Calculated properties

Formula  Space group  Functional  Remark  Energy of formation [eV per atom]  measured
InGaAlAs$_{3}$  Imm2  DFT-PBEsol  doubtful: it includes the strain energy of another functional's geometry  -0.29  -
BaPbO3  Imma  LAK  -  -2.00  -
AgAlSSe  Cc  DFT-PBE  -  -0.69  -
GeBi$_{2}$Te$_{4}$  I-4m2  DFT (LDA)  -  0.00  GeBi2Te4 (R-3m): formation enthalpy -149.8 kJ/mol, or -0.2218 eV/atom (powder, 298 K, EMF of concentration cells)
Ti$_{2}$CN  Pmmn  SevenNet-0 (machine-learned potential)  -  -1.40  -
Na$_{2}$CO$_{3}$ (soda ash)  P6$_{3}$/mmc  DFT-PBE  -  -1.73  Na2CO3 (C2/m): formation enthalpy -1131 kJ/mol (298 K)
SrSO3  P21/m  vdW-DF2  -  -2.30  SrSO3 (phase not stated): formation enthalpy -1177 kJ/mol, or -2.44 eV/atom (298 K)
W$_{2}$MoS$_{5}$Se  Cm  PBE+D3(BJ)  -  -0.91  -
CdZn$_{5}$Se$_{6}$  P3m1  r2SCAN+D4  -  -0.81  -
AlIn$_{3}$Sb$_{3}$N  R3m  DFT-PBE  -  0.04  -
CuGaBr$_{4}$  C2/m  DFT (LDA)  doubtful: it includes the strain energy of another functional's geometry  -0.83  -
BaSrTi2O6  Imm2  SCAN  doubtful: it includes the strain energy of another functional's geometry  -3.49  -